Relaxed structures from a DFT study of Pd on C's site in Si2CN4 (Aea2)

They can include metastable forms and reference structures, such as a clean host or a free molecule. Learned potentials proposed many of the starting structures, and made any amorphous part.

A periodic cell (C23N96PdSi48, charge -1, atomic moments summing to 0.8 μB), relaxed in r2SCAN with forces of up to 0.10 eV/Å left:
168
Lattice="0 -13.9259 0 0 0 -14.5487 10.9346 -6.963 -7.2743" pbc="T T T"
Pd 10.522 -7.215 -21.42
N 10.258 -17.116 -21.083
N 9.899 -8.811 -20.747
Si 8.832 -9.813 -19.568
Si 7.657 -18.205 -19.377
Si 10.382 -16.787 -19.407
N 10.684 -15.155 -19.108
C 8.047 -7.11 -19.054
N 8.102 -8.313 -18.977
N 7.948 -5.898 -19.039
N 8.885 -17.211 -18.664
N 7.542 -10.801 -18.689
N 10.252 -10.328 -18.626
Si 8.728 -16.762 -17.01
Si 7.697 -11.104 -17.024
Si 10.414 -9.828 -17.01
Si 4.987 -9.731 -17.011
Si 5.982 -4.107 -16.959
N 8.364 -15.127 -16.813
C 8.198 -13.931 -16.774
N 10.774 -8.176 -16.844
N 8.031 -12.741 -16.673
N 5.361 -8.109 -16.725
C 5.468 -6.91 -16.718
N 5.57 -5.71 -16.636
N 10.243 -17.118 -16.251
N 6.189 -10.706 -16.251
N 3.47 -10.064 -16.256
N 7.506 -17.693 -16.225
N 8.919 -10.163 -16.226
N 4.791 -3.093 -16.219
Si 7.66 -18.049 -14.555
Si 10.394 -16.719 -14.584
N 0.332 -12.627 -14.579
Si 0.609 -10.973 -14.611
Si 6.028 -11.048 -14.579
Si 8.764 -9.765 -14.57
Si 3.322 -9.685 -14.587
Si 2.264 -4.079 -14.559
Si 4.948 -16.666 -14.54
N 10.746 -15.08 -14.351
C 2.9 -6.856 -14.393
N 2.851 -5.654 -14.398
N 5.361 -15.056 -14.26
C 5.492 -13.859 -14.31
N 5.628 -12.663 -14.295
N 2.973 -8.057 -14.336
N 8.394 -8.131 -14.33
C 8.204 -6.942 -14.335
N 8.014 -5.751 -14.278
N 6.151 -17.663 -13.801
N 8.887 -17.084 -13.82
N 7.54 -10.714 -13.812
N 2.086 -10.592 -13.814
N 4.822 -10.064 -13.829
N 10.268 -10.105 -13.782
N 0.737 -3.941 -13.791
N 3.426 -3.062 -13.782
Si 2.221 -11.043 -12.165
Si 8.719 -16.73 -12.145
Si 7.674 -11.085 -12.141
Si 4.947 -9.727 -12.15
Si 10.391 -9.734 -12.102
Si 0.608 -4.226 -12.087
Si 5.998 -4.102 -12.128
Si 3.288 -2.741 -12.096
N 2.625 -12.669 -11.981
C 10.909 -20.828 -11.874
N 8.281 -15.119 -11.895
C 2.775 -13.86 -11.906
C 8.15 -13.92 -11.916
N 8.007 -12.724 -11.88
N 5.317 -8.107 -11.86
C 5.447 -6.91 -11.897
N 5.57 -5.712 -11.871
N 2.946 -15.047 -11.766
N 10.695 -8.089 -11.836
C 0.08 -7.034 -11.84
N 0.431 -5.882 -11.781
N 7.529 -17.729 -11.387
N 10.243 -17.042 -11.399
N 0.705 -10.748 -11.394
N 6.156 -10.701 -11.418
N 3.434 -10.088 -11.392
N 2.098 -3.743 -11.352
N 4.814 -3.111 -11.364
N 8.895 -10.159 -11.349
Si 5.934 -11.125 -9.771
Si 7.675 -18.142 -9.719
Si 4.986 -16.722 -9.68
Si 10.364 -16.674 -9.722
N 5.375 -12.721 -9.666
Si 0.538 -11.124 -9.722
Si 8.683 -9.871 -9.654
Si 3.257 -9.746 -9.714
Si 2.249 -4.1 -9.675
N 10.509 -15.007 -9.47
C 5.402 -13.919 -9.535
C 10.883 -13.86 -9.478
N 0.193 -12.754 -9.456
C 8.116 -7.063 -9.467
C 2.763 -6.921 -9.452
N 7.977 -5.865 -9.509
C 0.016 -0.023 -9.544
N 5.418 -15.116 -9.358
N 8.224 -8.263 -9.385
N 2.867 -8.124 -9.434
N 2.662 -5.721 -9.406
N 8.904 -17.203 -8.957
N 7.458 -10.909 -8.991
N 2.046 -10.731 -8.973
N 4.776 -10.115 -8.978
N 6.173 -17.744 -8.95
N 10.207 -10.209 -8.898
N 0.73 -3.758 -8.927
N 3.461 -3.121 -8.934
Si 8.725 -16.885 -7.27
N 7.326 -13.12 -7.322
Si 7.478 -11.433 -7.338
Si 2.195 -11.064 -7.291
Si 4.936 -9.787 -7.296
Si 5.991 -4.185 -7.273
Si 0.563 -4.105 -7.253
Si 3.305 -2.769 -7.259
C 7.834 -14.201 -7.154
Si 10.245 -10.179 -7.17
C 0.006 -6.926 -7.055
N 2.948 -15.066 -6.986
C 2.764 -13.875 -7.025
N 2.579 -12.684 -7.001
N 5.366 -8.179 -7.01
C 5.432 -6.978 -7.05
N 5.48 -5.773 -7.029
N 0.201 -5.737 -6.972
N 8.298 -15.29 -6.942
N 3.4 -10.072 -6.562
N 7.527 -17.881 -6.522
N 8.823 -10.881 -6.499
N 6.082 -10.809 -6.546
N 0.68 -10.705 -6.545
N 2.076 -3.727 -6.506
N 4.822 -3.151 -6.524
Si 0.538 -11.046 -4.864
Si 3.291 -9.706 -4.885
Si 4.981 -16.714 -4.848
Si 6.016 -11.093 -4.844
Si 2.225 -4.064 -4.826
N 5.403 -15.106 -4.585
C 5.471 -13.899 -4.587
N 0.18 -12.676 -4.585
N 2.932 -8.073 -4.62
C 2.764 -6.879 -4.61
N 5.537 -12.698 -4.525
N 2.594 -5.687 -4.538
N 6.151 -17.731 -4.095
N 2.059 -10.658 -4.143
N 4.803 -10.075 -4.136
N 0.707 -3.7 -4.08
N 3.446 -3.089 -4.098
Si 2.229 -10.987 -2.465
Si 0.561 -4.089 -2.409
Si 3.283 -2.706 -2.425
N 2.95 -14.999 -2.171
C 2.743 -13.811 -2.212
N 2.549 -12.623 -2.208
N 0.31 -5.746 -2.158
N 0.753 -10.516 -1.717
N 2.058 -3.659 -1.668

A periodic cell (C23N96PdSi48, charge +1, atomic moments summing to 2.2 μB), relaxed in r2SCAN:
168
Lattice="0 -13.9259 0 0 0 -14.5487 10.9346 -6.963 -7.2743" pbc="T T T"
N 10.226 -16.996 -21.056
Si 7.675 -18.094 -19.398
Si 10.384 -16.725 -19.364
Si 8.729 -9.8 -19.389
C 8.206 -6.981 -19.169
N 8.336 -8.181 -19.149
N 8.072 -5.785 -19.126
N 10.771 -15.118 -19.038
N 10.256 -10.138 -18.656
N 8.872 -17.109 -18.638
N 7.514 -10.777 -18.649
Si 8.722 -16.758 -16.961
Si 7.675 -11.128 -16.969
Si 4.948 -9.799 -16.98
Si 10.409 -9.786 -16.973
Si 6.007 -4.172 -16.974
N 8.335 -15.14 -16.682
C 8.189 -13.945 -16.716
N 8.038 -12.749 -16.688
N 5.274 -8.172 -16.696
N 10.774 -8.163 -16.705
C 5.443 -6.978 -16.726
C 10.933 -6.97 -16.737
N 5.602 -5.784 -16.692
N 7.514 -17.743 -16.221
N 10.244 -17.11 -16.227
N 6.162 -10.756 -16.221
N 3.443 -10.21 -16.222
N 8.894 -10.154 -16.229
N 4.799 -3.176 -16.224
Pd 0.979 -13.942 -15.16
Si 10.398 -16.745 -14.553
Si 0.508 -10.945 -14.565
Si 3.28 -9.779 -14.557
Si 8.737 -9.79 -14.553
Si 2.238 -4.134 -14.557
Si 7.671 -18.088 -14.543
Si 4.952 -16.742 -14.542
Si 6.003 -11.104 -14.543
N 2.902 -8.147 -14.363
C 2.783 -6.949 -14.399
N 2.67 -5.749 -14.391
N 5.318 -15.117 -14.295
N 10.774 -15.123 -14.283
C 5.47 -13.921 -14.314
C 10.932 -13.929 -14.311
N 5.603 -12.724 -14.283
N 8.36 -8.17 -14.276
C 8.2 -6.976 -14.302
N 8.04 -5.782 -14.264
N 0.002 -1.316 -14.283
N 6.154 -17.718 -13.798
N 8.882 -17.105 -13.806
N 7.519 -10.757 -13.799
N 2.032 -10.71 -13.803
N 4.782 -10.132 -13.797
N 10.255 -10.14 -13.8
N 0.705 -3.863 -13.791
N 3.424 -3.149 -13.796
Si 8.714 -16.737 -12.137
Si 2.193 -11.09 -12.128
Si 7.669 -11.104 -12.12
Si 4.933 -9.774 -12.119
Si 10.409 -9.78 -12.128
Si 0.547 -4.162 -12.093
Si 5.995 -4.142 -12.119
Si 3.269 -2.804 -12.113
N 2.857 -15.114 -11.853
N 8.32 -15.119 -11.879
C 2.72 -13.917 -11.908
C 8.184 -13.921 -11.89
N 2.576 -12.721 -11.923
N 5.298 -8.149 -11.855
C 5.45 -6.953 -11.88
C 10.917 -6.959 -11.873
N 8.047 -12.725 -11.84
N 10.805 -8.16 -11.833
C -0.001 -6.964 -11.812
N 0.164 -5.771 -11.795
N 5.598 -5.758 -11.846
N 7.513 -17.717 -11.377
N 10.241 -17.074 -11.389
N 0.673 -10.757 -11.382
N 6.152 -10.742 -11.376
N 3.412 -10.133 -11.376
N 8.891 -10.128 -11.376
N 2.061 -3.787 -11.371
N 4.786 -3.155 -11.375
Si 7.661 -18.079 -9.702
Si 4.94 -16.736 -9.694
Si 10.339 -16.667 -9.726
Si 0.526 -11.116 -9.7
Si 5.987 -11.102 -9.703
Si 3.256 -9.777 -9.698
Si 8.728 -9.779 -9.7
Si 2.213 -4.144 -9.692
N 10.563 -15.016 -9.481
C 5.471 -13.921 -9.454
C 10.923 -13.87 -9.463
C 2.735 -6.961 -9.452
N 8.012 -5.782 -9.451
N 5.316 -15.115 -9.42
N 0.16 -12.739 -9.434
N 5.625 -12.726 -9.426
N 2.879 -8.157 -9.423
N 8.448 -8.151 -9.379
C 8.226 -6.965 -9.443
N 2.59 -5.764 -9.421
N 6.149 -17.72 -8.953
N 2.041 -10.751 -8.953
N 7.501 -10.733 -8.953
N 0.692 -3.791 -8.952
N 8.871 -17.11 -8.944
N 10.239 -10.196 -8.949
N 4.771 -10.136 -8.95
N 3.423 -3.165 -8.948
N 10.757 -19.523 -7.284
Si 8.692 -16.734 -7.272
Si 2.192 -11.113 -7.277
Si 7.641 -11.113 -7.283
Si 10.388 -9.928 -7.268
Si 4.924 -9.782 -7.274
Si 0.535 -4.151 -7.277
Si 5.995 -4.157 -7.279
Si 3.268 -2.815 -7.272
C 8.144 -13.928 -7.055
N 2.889 -15.122 -6.983
N 8.256 -15.125 -7.028
C 2.729 -13.928 -7.024
N 2.567 -12.734 -6.995
N 8.026 -12.729 -7.021
N 5.299 -8.163 -6.997
C 5.453 -6.968 -7.032
N 0.155 -5.771 -7.002
N 5.606 -5.773 -7.002
N 7.51 -17.736 -6.523
N 0.679 -10.752 -6.523
N 6.141 -10.755 -6.523
N 8.881 -10.171 -6.52
N 3.408 -10.142 -6.525
N 2.056 -3.799 -6.532
N 4.788 -3.175 -6.531
Si 4.959 -16.759 -4.86
Si 0.51 -11.108 -4.852
Si 5.994 -11.121 -4.85
Si 3.263 -9.79 -4.851
Si 2.212 -4.159 -4.863
N 5.34 -15.141 -4.555
C 5.471 -13.943 -4.609
N 0.104 -12.723 -4.56
N 5.586 -12.743 -4.588
C 2.724 -6.978 -4.596
N 2.587 -5.78 -4.575
N 2.857 -8.177 -4.548
N 6.153 -17.747 -4.103
N 2.05 -10.792 -4.105
N 4.78 -10.146 -4.105
N 0.7 -3.786 -4.108
N 3.433 -3.181 -4.112
Si 3.318 -2.827 -2.451
Si 2.152 -11.042 -2.422
Si 0.57 -4.127 -2.437
N 3.041 -15.031 -2.264
C 2.714 -13.88 -2.222
N 0.35 -5.759 -2.106
N 2.225 -12.761 -1.994
N 0.69 -10.557 -1.682
N 2.047 -3.656 -1.662

A periodic cell (C11N48PdSi24, charge -2, atomic moments summing to 1.7 μB), relaxed in r2SCAN with forces of up to 0.17 eV/Å left:
84
Lattice="10.9346 0 0 5.4673 -6.963 -7.2743 5.4673 6.963 -7.2743" pbc="T T T"
C 16.399 0.002 -14.356
Pd 10.922 0.014 -13.794
N 13.888 -1.157 -11.752
C 13.79 0.049 -11.779
N 18.86 1.149 -11.756
C 19.034 -0.048 -11.725
N 13.745 1.253 -11.702
N 19.16 -1.241 -11.584
Si 7.75 -4.051 -9.765
Si 10.48 -2.822 -9.779
Si 11.403 2.813 -9.778
Si 14.122 4.064 -9.76
Si 13.171 -4.196 -9.742
Si 15.909 -2.831 -9.697
Si 16.894 2.854 -9.694
Si 8.71 4.196 -9.742
N 11.005 -1.212 -9.604
C 10.942 -0.006 -9.633
N 10.88 1.202 -9.607
N 16.209 -1.181 -9.391
C 16.393 0.013 -9.425
N 16.576 1.208 -9.386
N 11.666 -3.812 -8.975
N 17.159 -3.769 -8.951
N 14.394 -3.254 -8.972
N 8.969 -3.08 -8.992
N 12.917 3.067 -8.995
N 7.482 3.259 -8.974
N 10.215 3.805 -8.978
N 15.653 3.802 -8.948
Si 11.473 -4.161 -7.297
Si 14.2 -2.938 -7.294
Si 8.908 -2.582 -7.347
N 8.939 -0.889 -7.317
N 12.946 0.899 -7.289
Si 12.974 2.59 -7.341
Si 7.669 2.94 -7.296
Si 10.401 4.162 -7.3
Si 6.186 -3.953 -7.224
C 13.353 -0.223 -7.156
C 8.514 0.225 -7.169
Si 15.688 3.974 -7.22
N 10.945 -5.755 -7.058
N 10.914 5.759 -7.05
N 13.712 -1.359 -6.975
N 8.129 1.351 -6.977
N 15.722 -3.153 -6.564
N 6.153 3.17 -6.563
N 13.012 -3.948 -6.543
N 7.595 -3.225 -6.533
N 10.342 -3.113 -6.542
N 11.536 3.122 -6.544
N 14.284 3.24 -6.528
N 8.864 3.941 -6.545
N 6.465 -5.345 -6.284
N 15.392 5.36 -6.276
Si 7.546 -4.254 -5.07
Si 14.345 4.271 -5.058
Si 4.897 -2.814 -4.882
Si 6.047 2.808 -4.886
Si 13.101 -4.202 -4.837
Si 10.346 -2.817 -4.837
Si 11.527 2.839 -4.838
Si 8.765 4.203 -4.84
C 5.47 -0.004 -4.655
N 5.143 -1.162 -4.617
C 10.931 0.014 -4.569
N 5.795 1.155 -4.634
N 10.712 -1.174 -4.547
N 11.147 1.203 -4.529
N 8.834 -3.213 -4.151
N 13.038 3.239 -4.154
N 11.592 -3.773 -4.101
N 6.142 -3.708 -4.127
N 3.385 -3.199 -4.13
N 7.561 3.184 -4.133
N 4.807 3.698 -4.126
N 10.282 3.804 -4.107
N 8.184 -1.28 -2.184
N 2.9 -1.128 -2.239
C 8.13 -0.077 -2.239
C 2.8 0.079 -2.249
N 8.055 1.13 -2.242
N 2.718 1.28 -2.212

A periodic cell (C11N48PdSi24, charge -2, atomic moments summing to 1.6 μB), relaxed in r2SCAN with forces of up to 0.22 eV/Å left:
84
Lattice="10.9346 0 0 5.4673 -6.963 -7.2743 5.4673 6.963 -7.2743" pbc="T T T"
C 16.394 -0.01 -14.34
Pd 11.102 -0.517 -13.93
N 19.296 -1.208 -11.921
N 14.065 -1.07 -11.95
C 19.16 -0.011 -11.905
C 13.724 0.082 -11.905
N 13.434 1.247 -11.778
N 19.001 1.187 -11.818
Si 13.124 -4.106 -9.756
Si 7.656 -4.11 -9.724
Si 10.375 -2.868 -9.699
Si 15.863 -2.795 -9.729
Si 11.469 2.834 -9.747
Si 16.94 2.851 -9.718
Si 8.739 4.168 -9.741
Si 14.228 4.176 -9.675
C 10.941 -0.013 -9.569
N 11.126 1.183 -9.551
N 16.496 1.23 -9.553
N 10.757 -1.207 -9.533
N 16.177 -1.155 -9.456
C 16.343 0.036 -9.529
N 17.104 -3.697 -8.974
N 14.353 -3.17 -8.973
N 7.553 3.151 -9.027
N 12.982 3.187 -8.973
N 10.244 3.775 -8.978
N 11.632 -3.776 -8.936
N 8.867 -3.164 -8.918
N 15.748 3.826 -8.934
Si 7.728 2.68 -7.371
Si 5.963 -4.153 -7.299
Si 11.489 -4.154 -7.272
Si 8.728 -2.834 -7.251
Si 14.208 -2.825 -7.294
N 8.516 1.168 -7.291
Si 13.114 2.807 -7.3
Si 10.372 4.131 -7.306
N 5.518 -5.732 -7.199
Si 15.999 3.967 -7.178
C 8.429 -0.023 -7.124
C 13.567 -0.033 -7.085
N 13.398 1.159 -7.07
N 10.761 5.761 -7.072
N 11.094 -5.779 -7.004
N 13.7 -1.229 -7.047
N 8.377 -1.212 -6.91
N 6.154 2.599 -6.758
N 15.739 -3.055 -6.558
N 11.598 3.184 -6.55
N 8.85 3.777 -6.57
N 7.504 -3.779 -6.525
N 13.012 -3.824 -6.537
N 10.263 -3.189 -6.527
N 14.366 3.688 -6.547
N 5.812 4.764 -5.798
Si 6.015 3.063 -5.012
Si 13.173 -4.151 -4.854
Si 7.649 -4.092 -4.85
Si 10.418 -2.808 -4.857
Si 4.945 -2.675 -4.884
Si 11.442 2.85 -4.866
Si 14.221 4.11 -4.877
Si 8.722 4.222 -4.908
N 10.806 -1.179 -4.619
N 5.234 -1.057 -4.585
C 10.938 0.02 -4.639
C 5.533 0.135 -4.589
N 11.073 1.216 -4.609
N 5.835 1.292 -4.52
N 11.646 -3.762 -4.125
N 6.151 -3.673 -4.118
N 3.435 -3.129 -4.144
N 8.905 -3.15 -4.094
N 12.939 3.215 -4.124
N 7.5 3.33 -4.118
N 10.223 3.811 -4.134
N 4.648 3.565 -3.994
N 8.047 1.223 -2.276
N 2.903 -1.174 -2.159
N 8.338 -1.168 -2.156
C 2.74 0.023 -2.227
C 8.203 0.03 -2.236
N 2.591 1.217 -2.249

A periodic cell (C11N48PdSi24, charge -2, atomic moments summing to 1.6 μB), relaxed in r2SCAN with forces of up to 0.36 eV/Å left:
84
Lattice="10.9346 0 0 5.4673 -6.963 -7.2743 5.4673 6.963 -7.2743" pbc="T T T"
C 16.366 0.045 -14.297
Pd 11.603 -0.338 -13.214
C 13.284 0.072 -12.191
N 13.39 -1.199 -12.009
N 13.798 1.181 -11.817
N 18.856 1.188 -11.778
C 19.095 -0.002 -11.733
N 19.276 -1.185 -11.593
N 15.724 -2.983 -11.385
Si 7.724 -4.045 -9.781
Si 13.194 -4.188 -9.682
Si 10.463 -2.867 -9.714
Si 15.899 -2.754 -9.679
Si 11.463 2.771 -9.727
Si 16.962 2.892 -9.684
Si 8.778 4.189 -9.721
Si 14.186 4.096 -9.641
N 10.889 -1.233 -9.469
C 10.916 -0.029 -9.524
N 10.927 1.18 -9.514
C 16.404 0.065 -9.426
N 16.639 1.247 -9.441
N 16.169 -1.115 -9.331
N 17.154 -3.715 -8.973
N 12.983 3.042 -8.953
N 7.546 3.254 -8.95
N 10.287 3.807 -8.964
N 11.682 -3.807 -8.92
N 8.959 -3.167 -8.934
N 14.401 -3.212 -8.934
N 15.729 3.81 -8.905
Si 6.08 -4.224 -7.302
Si 14.267 -2.898 -7.25
Si 8.768 -2.807 -7.27
Si 13.019 2.589 -7.278
Si 7.738 2.82 -7.292
Si 10.405 4.174 -7.281
Si 11.491 -4.119 -7.241
N 12.898 0.887 -7.184
N 8.307 1.226 -7.162
Si 15.781 3.897 -7.166
C 13.433 -0.188 -7.075
C 8.326 0.022 -7.111
N 5.655 -5.831 -7.018
N 11.022 -5.72 -6.963
N 8.354 -1.181 -7.011
N 10.764 5.811 -7.031
N 13.94 -1.272 -6.912
N 7.585 -3.789 -6.516
N 13.022 -3.837 -6.504
N 15.782 -3.25 -6.532
N 10.302 -3.092 -6.506
N 6.218 2.996 -6.527
N 11.595 3.213 -6.527
N 14.361 3.184 -6.478
N 8.89 3.844 -6.527
N 15.551 5.266 -6.229
Si 14.462 4.314 -5.063
Si 5.002 -2.9 -4.866
Si 7.771 -4.2 -4.842
Si 13.146 -4.151 -4.815
Si 10.419 -2.705 -4.822
Si 6.083 2.728 -4.819
Si 11.509 2.976 -4.821
Si 8.682 4.248 -4.849
N 5.393 -1.283 -4.585
N 10.742 -1.055 -4.581
C 5.588 -0.095 -4.577
C 10.901 0.148 -4.567
N 5.8 1.087 -4.501
N 11.048 1.344 -4.5
N 6.216 -3.858 -4.119
N 11.654 -3.658 -4.074
N 3.478 -3.211 -4.105
N 8.917 -3.127 -4.068
N 7.602 3.119 -4.086
N 13.035 3.321 -4.147
N 4.839 3.638 -4.061
C 2.781 0.063 -2.273
N 2.607 1.254 -2.262
N 2.962 -1.135 -2.242
N 8.242 -1.264 -2.066
C 8.181 -0.059 -2.114
N 8.087 1.144 -2.116

A periodic cell (C11N48PdSi24, charge -4), relaxed in r2SCAN:
84
Lattice="10.9346 0 0 5.4673 -6.963 -7.2743 5.4673 6.963 -7.2743" pbc="T T T"
C 16.364 0.074 -14.331
Pd 11.67 -0.402 -13.199
C 13.248 0.122 -12.249
N 13.507 -1.131 -11.869
N 13.784 1.227 -11.794
N 18.788 1.195 -11.785
C 19.114 0.026 -11.651
N 15.71 -2.989 -11.404
N 19.366 -1.131 -11.438
Si 7.705 -3.995 -9.807
Si 11.447 2.811 -9.755
Si 13.179 -4.155 -9.71
Si 10.448 -2.815 -9.727
Si 15.9 -2.753 -9.7
Si 16.936 2.919 -9.689
Si 14.166 4.117 -9.669
Si 8.759 4.23 -9.744
C 10.893 0.014 -9.552
N 10.879 1.223 -9.569
N 10.879 -1.187 -9.436
N 16.145 -1.093 -9.369
C 16.389 0.086 -9.44
N 16.645 1.267 -9.425
N 17.148 -3.699 -8.998
N 14.396 -3.205 -8.957
N 12.964 3.067 -8.967
N 7.527 3.295 -8.968
N 10.268 3.844 -8.982
N 11.672 -3.759 -8.939
N 8.945 -3.131 -8.948
N 15.693 3.822 -8.914
Si 6.056 -4.358 -7.318
Si 11.474 -4.082 -7.264
Si 14.27 -2.901 -7.27
Si 8.74 -2.778 -7.281
N 12.78 0.858 -7.274
Si 13.015 2.564 -7.296
Si 7.713 2.901 -7.296
Si 10.403 4.2 -7.297
N 5.697 -5.924 -7.224
N 8.244 1.285 -7.155
Si 15.682 3.92 -7.161
N 8.377 -1.123 -7.059
C 13.347 -0.202 -7.148
C 8.304 0.079 -7.132
N 10.8 5.835 -7.058
N 10.995 -5.688 -7.018
N 13.883 -1.269 -6.97
N 15.778 -3.205 -6.564
N 11.591 3.227 -6.55
N 13.001 -3.82 -6.516
N 7.558 -3.723 -6.53
N 10.292 -3.056 -6.52
N 14.38 3.005 -6.464
N 6.2 3.096 -6.545
N 8.895 3.889 -6.539
N 15.317 5.29 -6.296
Si 14.434 4.347 -5.092
Si 7.752 -4.194 -4.881
Si 4.99 -2.868 -4.912
Si 6.064 2.794 -4.851
Si 13.135 -4.144 -4.828
Si 10.396 -2.693 -4.831
Si 11.5 3.01 -4.842
Si 8.662 4.33 -4.849
N 5.326 -1.228 -4.615
N 10.731 -1.037 -4.603
C 5.554 -0.044 -4.629
C 10.916 0.163 -4.595
N 5.796 1.134 -4.575
N 11.093 1.354 -4.54
N 13.012 3.402 -4.174
N 6.209 -3.78 -4.126
N 11.639 -3.639 -4.084
N 3.463 -3.188 -4.125
N 8.894 -3.089 -4.091
N 7.59 3.142 -4.111
N 4.831 3.691 -4.071
C 2.8 0.113 -2.353
N 2.682 1.305 -2.421
N 2.958 -1.09 -2.279
N 8.202 -1.241 -2.12
C 8.133 -0.037 -2.147
N 8.005 1.163 -2.144

A periodic cell (C11N48PdSi24, charge -3, atomic moments summing to 0.8 μB), relaxed in r2SCAN with forces of up to 0.33 eV/Å left:
84
Lattice="10.9346 0 0 5.4673 -6.963 -7.2743 5.4673 6.963 -7.2743" pbc="T T T"
C 16.459 -0.057 -14.324
Pd 10.232 0.364 -13.297
C 19.56 -0.088 -12.248
N 19.347 1.161 -11.919
N 14.025 -1.208 -11.77
N 19.055 -1.205 -11.829
C 13.713 -0.035 -11.658
N 13.463 1.126 -11.467
N 17.109 2.983 -11.406
Si 10.44 -2.795 -9.753
Si 14.167 3.987 -9.819
Si 13.119 -4.238 -9.748
Si 7.726 -4.112 -9.67
Si 15.881 -2.936 -9.692
Si 16.927 2.727 -9.707
Si 11.428 2.832 -9.735
Si 8.702 4.168 -9.711
N 10.989 -1.207 -9.543
C 10.976 0.003 -9.538
N 10.982 1.206 -9.454
N 16.198 -1.289 -9.437
C 16.446 -0.107 -9.446
N 16.693 1.072 -9.373
N 11.613 -3.839 -8.987
N 14.356 -3.309 -8.972
N 8.922 -3.058 -8.969
N 12.932 3.129 -8.951
N 7.489 3.206 -8.96
N 15.662 3.659 -9.001
N 17.121 -3.853 -8.925
N 10.211 3.783 -8.944
Si 11.481 -4.19 -7.3
Si 14.174 -2.889 -7.309
Si 8.858 -2.585 -7.295
Si 13.129 2.766 -7.289
Si 7.631 2.914 -7.273
Si 10.418 4.103 -7.268
Si 15.792 4.267 -7.339
N 15.896 5.919 -7.301
Si 6.162 -3.946 -7.176
N 13.631 -1.281 -7.173
N 8.998 -0.876 -7.238
C 13.576 -0.077 -7.139
C 8.468 0.2 -7.114
N 13.506 1.125 -7.056
N 11.065 -5.817 -7.035
N 10.916 5.702 -7.021
N 7.966 1.286 -6.938
N 12.998 -3.886 -6.55
N 10.302 -3.2 -6.561
N 6.131 3.304 -6.562
N 7.521 -3.136 -6.478
N 15.687 -3.074 -6.548
N 11.591 3.064 -6.526
N 14.32 3.719 -6.529
N 8.888 3.842 -6.521
N 6.466 -5.302 -6.254
Si 7.436 -4.362 -5.079
Si 13.216 -4.294 -4.863
Si 4.882 -2.764 -4.851
Si 5.965 2.895 -4.914
Si 14.132 4.192 -4.873
Si 10.386 -3.004 -4.849
Si 11.49 2.685 -4.84
Si 8.76 4.135 -4.825
C 5.378 0.074 -4.662
N 5.58 1.261 -4.696
N 5.155 -1.107 -4.573
C 10.982 -0.167 -4.583
N 11.177 1.031 -4.598
N 10.796 -1.357 -4.518
N 8.877 -3.405 -4.179
N 6.115 -3.666 -4.077
N 3.357 -3.129 -4.113
N 12.987 3.107 -4.092
N 7.491 3.18 -4.131
N 10.25 3.626 -4.088
N 4.751 3.82 -4.136
N 8.276 -1.313 -2.422
C 8.143 -0.122 -2.354
N 7.97 1.079 -2.277
N 2.894 -1.16 -2.128
C 2.811 0.044 -2.148
N 2.769 1.25 -2.126

A periodic cell (C11N48PdSi24, charge -3, atomic moments summing to 0.8 μB), relaxed in r2SCAN with forces of up to 0.22 eV/Å left:
84
Lattice="10.9346 0 0 5.4673 -6.963 -7.2743 5.4673 6.963 -7.2743" pbc="T T T"
C 16.395 0.003 -14.291
Pd 10.939 -0.567 -13.879
N 14.048 -1.059 -11.946
C 13.719 0.095 -11.881
N 19.255 -1.178 -11.811
C 19.156 0.019 -11.805
N 19.012 1.226 -11.716
N 13.447 1.262 -11.731
Si 13.127 -4.1 -9.726
Si 7.708 -4.034 -9.743
Si 15.885 -2.791 -9.688
Si 11.436 2.801 -9.727
Si 16.926 2.897 -9.66
Si 8.746 4.225 -9.714
Si 10.386 -2.925 -9.638
N 10.821 -1.255 -9.594
C 10.929 -0.052 -9.591
Si 14.186 4.169 -9.639
C 16.358 0.06 -9.47
N 11.04 1.156 -9.54
N 16.56 1.248 -9.456
N 16.139 -1.127 -9.432
N 17.15 -3.666 -8.954
N 12.952 3.136 -8.968
N 7.546 3.23 -8.996
N 10.239 3.78 -8.95
N 11.663 -3.779 -8.851
N 14.372 -3.194 -8.938
N 15.712 3.856 -8.917
N 8.878 -3.108 -8.844
N 16.393 -5.788 -7.368
Si 5.971 -4.235 -7.307
Si 14.224 -2.877 -7.254
Si 7.713 2.783 -7.336
Si 13.073 2.768 -7.286
Si 10.385 4.14 -7.278
Si 11.482 -4.142 -7.197
Si 8.719 -2.792 -7.189
N 8.405 1.223 -7.237
C 13.55 -0.079 -7.066
C 8.374 0.03 -7.062
N 13.306 1.099 -7.088
Si 15.904 4.134 -7.131
N 10.812 5.768 -7.057
N 13.761 -1.264 -6.992
N 11.041 -5.761 -6.923
N 8.38 -1.161 -6.845
N 6.175 2.88 -6.697
N 14.294 3.661 -6.57
N 7.502 -3.765 -6.493
N 13.011 -3.839 -6.475
N 10.267 -3.144 -6.47
N 15.744 -3.145 -6.523
N 11.567 3.157 -6.528
N 8.86 3.83 -6.533
N 5.252 4.764 -5.451
Si 4.951 -2.695 -4.872
Si 5.954 3.105 -4.936
Si 8.74 4.23 -4.86
Si 14.463 4.205 -4.906
Si 7.641 -4.083 -4.825
Si 13.167 -4.137 -4.787
Si 10.404 -2.765 -4.797
Si 11.511 2.903 -4.821
C 5.612 0.105 -4.671
N 5.954 1.251 -4.681
N 5.29 -1.082 -4.604
C 10.961 0.063 -4.565
N 10.771 -1.132 -4.545
N 11.154 1.25 -4.538
N 6.132 -3.703 -4.093
N 11.631 -3.732 -4.075
N 3.429 -3.087 -4.114
N 8.879 -3.126 -4.064
N 12.997 3.315 -4.124
N 7.478 3.385 -4.079
N 10.237 3.823 -4.097
N 4.593 3.273 -3.807
N 8.018 1.211 -2.331
C 8.151 0.018 -2.231
C 2.781 0.087 -2.202
N 2.622 1.277 -2.223
N 8.244 -1.182 -2.108
N 2.958 -1.112 -2.129
